Computed values

* Hg<sub>2</sub>Pb<sub>3</sub>S<sub>4</sub>Se (R3m, No. 160): PET-OMat-S (machine-learned potential) mean atomic volume 25.4 A^3/atom
* Ta<sub>5</sub>Ge<sub>2</sub>C<sub>3</sub> (R-3m, No. 166): PET-OMAD-S (machine-learned potential) lowest optical phonon frequency at Γ (imaginary shown as negative) 64.09 cm⁻¹
* L10 NiFe: DFT-LDA magnetic moment per atom 1.56 μB/atom; vs measured: Fe0.5Ni0.5 (alloy, Fm-3m): saturation moment per atom 1.69 μB (experimental value quoted from Swartzendruber et al.)
* FeBi<sub>2</sub>TiO<sub>6</sub> (R3, No. 146): GGA-PBEsol C13 75.20 GPa, C33 107.9 GPa, C44 31.64 GPa, maximum atom-resolved spin moment 3.408 μ_B, Poisson's ratio ν<sub>H</sub> in the Hill approximation 0.379, isotropic aggregate V<sub>P</sub> 4.163 km/s
* SbVO<sub>4</sub> (Cmc2<sub>1</sub>, No. 36): PET-OMAD-S (machine-learned potential) lowest optical phonon frequency at Γ (imaginary shown as negative) 68.55 cm⁻¹
* Pd<sub>9</sub>FeMn<sub>2</sub> (P-3m1, No. 164), keeping the Mn<sub>2</sub>FeNi<sub>9</sub> lattice: rVV10 theoretical band-gap energy 0.00 eV
* V3Rh3Co2 (Immm): PET-OMat-S (machine-learned potential) (remark: without LO-TO splitting) ω<sub>max</sub>(Γ) 233 cm⁻¹
* Pd<sub>2</sub>PTe<sub>3</sub> (P-3m1, No. 164): MACE-MPA-0 (machine-learned potential) (remark: without LO-TO splitting) ω<sub>max</sub>(Γ) 226 cm⁻¹
* Ga<sub>12</sub>Cr (Im-3, No. 204): HSE formation energy per atom 0.10 eV atom⁻¹
* Be<sub>2</sub>SSe (I-42d, No. 122), biaxial ε<sub>∥</sub> = -2%, (100) plane: GLLB-SC (remark: doubtful) electron band mass 0.36 m0
* YC12 (Fm-3m): SCAN (remark: doubtful: it includes the strain energy of another functional's geometry) formation energy per atom 2.03 eV atom⁻¹
* AlAgGeS<sub>4</sub> (I-4, No. 82): GGA-PBEsol electron band mass 0.34 m0
* Ni<sub>4</sub>ZrHf<sub>2</sub>Si<sub>4</sub> (Immm, No. 71): r²SCAN unit-cell edge length a 3.831 Å, length of lattice vector b 6.358 Å, unit-cell edge length c 12.59 Å, density ρ 8.616 g/cm³, mean nearest-neighbour distance 2.446 Å, shortest bond length from Ni to its first coordination sphere 2.329 Å
* Sc2NaInSe4 (P2/m): r²SCAN density ρ 4.618 g/cm³, mean nearest-neighbour distance 2.821 Å, unit-cell edge length a 6.814 Å, length of lattice vector b 3.930 Å, unit-cell edge length c 7.647 Å, β angle of the conventional unit cell 107.3 deg
* CuNCO (Cm, No. 8): HSE theoretical band-gap energy 3.94 eV
* CoRh<sub>3</sub>Ru<sub>4</sub> (Pm, No. 6): BEEF-vdW DOS within ~0.2 eV of E<sub>F</sub> 1.119 states/eV per atom, spin polarization around the Fermi energy 5.62 %, maximum atom-resolved spin moment 1.527 μ_B
* TaRb<sub>3</sub>S<sub>4</sub> (I-43m, No. 217): HSE theoretical min. direct gap 3.595 eV, harmonic average of the effective mass of holes over crystal directions 1.598 m0
* CsBrF<sub>2</sub> (P6<sub>3</sub>/mmc, No. 194), keeping the CsIF<sub>2</sub> lattice: BLYP C33 18.81 GPa, C44 1.87 GPa, Poisson's ratio ν<sub>H</sub> in the Hill approximation 0.342, isotropic aggregate V<sub>P</sub> 2.071 km/s, polycrystalline transverse sound velocity 1.015 km/s, Debye characteristic temperature from elastic data 103.0 K
* BaSrAl4S8 (C222), -2% biaxial strain in the (100) plane: HSE unit-cell edge length a 5.966 Å, length of lattice vector b 10.56 Å, unit-cell edge length c 10.64 Å, density ρ 2.921 g/cm³, mean nearest-neighbour distance 2.373 Å, shortest bond length from Sr to its first coordination sphere 3.088 Å
* Cr<sub>2</sub>Mo<sub>3</sub>HfN<sub>6</sub> (P3m1, No. 156): optB88-vdW DOS within ~0.4 eV of E<sub>F</sub> 0.572 states/eV per atom
* D019 Fe<sub>3</sub>Ge, -3.6% biaxial (0001) strain at constant perpendicular cell length: SevenNet-0 (machine-learned potential) elastic strain energy 34.30 meV/atom, average of the two in-plane principal stresses (tension taken as positive) -13.89 GPa
* RhCaO<sub>6</sub>Br (P312, No. 149), biaxial ε<sub>∥</sub> = -1.2%, (0001) plane: r²SCAN elastic strain energy 3.950 meV/atom, average of the two in-plane principal stresses (tension taken as positive) -4.035 GPa
* Mo<sub>8</sub>W<sub>2</sub>Nb (C2/m, No. 12), biaxial ε<sub>∥</sub> = -2.4%, (010) plane: SevenNet-0 (machine-learned potential) elastic strain energy 12.32 meV/atom, average of the two in-plane principal stresses (tension taken as positive) -4.949 GPa
* Pb<sub>2</sub>V<sub>3</sub>TiGe<sub>2</sub> (P3m1, No. 156): r²SCAN magnetic moment per atom 0.50 μB/atom
* V3Pd2Pt (P4/mmm): MS-PBEl mean atomic volume 13.8 A^3/atom
* SiO<sub>2</sub> (P6<sub>3</sub>22, No. 182): GGA-PBEsol theoretical min. direct gap 5.553 eV; vs measured: SiO2 (P42/mnm): optical gap 8.75 eV (single crystal, 290 K, optical absorption threshold)
* PdPtTe<sub>3</sub>Se (P3m1, No. 156): GGA-PBEsol DOS within ~0.2 eV of E<sub>F</sub> 0.470 states/eV per atom, arithmetic mean of the Voigt and Reuss shear moduli 32.89 GPa, Hill-averaged Young's modulus 85.34 GPa, C11 144.1 GPa, C12 56.97 GPa, C13 46.58 GPa
* Sn<sub>3</sub>GeO<sub>8</sub> (Pmmm, No. 47): DFT-LDA electron band mass 0.16 m0
* HfAg<sub>2</sub>Cs<sub>2</sub>Se<sub>4</sub> (C222, No. 21): PET-OMat-S (machine-learned potential) mean atomic volume 33.3 A^3/atom
* Al<sub>4</sub>CoFe<sub>3</sub> (P4/mmm, No. 123), 8 GPa: WC DOS within ~0.2 eV of E<sub>F</sub> 0.849 states/eV per atom, spin polarization around the Fermi energy -63.12 %, maximum atom-resolved spin moment 0.701 μ_B
* Cu<sub>2</sub>YLaO<sub>4</sub> (P-3m1, No. 164): GAM arithmetic mean of the Voigt and Reuss shear moduli 30.91 GPa, Hill-averaged Young's modulus 83.96 GPa, C11 150.6 GPa, C12 58.64 GPa, C13 67.22 GPa
* Cd4SeSTe2 (No. 39): PET-MAD-S 1.6+D3(BJ) (machine-learned potential) lowest optical phonon frequency at Γ (imaginary shown as negative) 29.21 cm⁻¹